Calculated properties

PBEsol gives a neutral Mo vacancy in MoAlB MAB phase (Cmcm) (30-atom cell) a density of states within about 0.4 eV of the Fermi energy of 0.287 states/eV per atom. Experimentally, BaCO3 (Pnma) has a volume of 15.23 Å³/atom (diffraction). PBEsol gives BaCO3 (C2/m) a volume per atom of 15.5 Å³ per atom.